Computed values

Within r²SCAN+rVV10, Mg₃Pd₄Sb (space group R3̄m, no. 166) is found to have a volume of 16.2 Å³ per atom.
As measured, In6Se7 (P21) has a volume of 25.55 Å³/atom (diffraction). In₆Se₇ (space group P2₁/m, no. 11) was studied in r²SCAN+rVV10, where its volume equals 25.7 Å³ per atom.
Rb₂SeS (space group P31m, no. 157) was studied in r²SCAN+rVV10, where its volume equals 35.9 Å³ per atom.
Within r²SCANh, RuGa₁₅Bi₈P₈ (space group P1, no. 1) is found to have a volume of 24.9 Å³ per atom.
Within r2SCAN, Ag₁₆Cd₇NiSi₈O₃₂ (space group C2, no. 5) is found to have a volume of 13.1 Å³ per atom.
Within r2SCAN, Ni₉Ge₄B₂ (space group I4̄2m, no. 121) is found to have a volume of 10.9 Å³ per atom.
Mg2HgSe3 (space group Cmc21) was studied in r2SCAN, where its volume equals 27.2 Å³ per atom.
Within rev-vdW-DF2, Lu₂Se₂S (space group R3̄m, no. 166) is found to have a volume of 25.4 Å³ per atom.
Experiment gives FeWO4 (P2/c) a volume of 11.31 Å³/atom (diffraction). ferberite (iron tungstate) was studied in r2SCAN, where its volume equals 11.0 Å³ per atom.
Within r2SCAN, Ba₂YAgO₄ (space group P4/mmm, no. 123) is found to have a volume of 20.2 Å³ per atom.
Within r²SCANh, Ag₈Al₇SbO₁₆ (space group P1, no. 1) is found to have a volume of 13.0 Å³ per atom.
Al₃₁BN₃₂ (space group P4̄3m, no. 215) was studied in r2SCAN, where its volume equals 10.3 Å³ per atom.
Within HSE06, TbP5 (space group P21/m) is found to have a volume of 20.3 Å³ per atom.
HfVIr (space group Imma, no. 74) was studied in r2SCAN, where its volume equals 16.1 Å³ per atom.
Within r²SCAN+U, FeCrO₃ (space group R3̄, no. 148) is found to have a volume of 9.9 Å³ per atom.
Within r²SCAN+rVV10, Sm2BiO2 (space group I4/mmm) is found to have a volume of 21.2 Å³ per atom.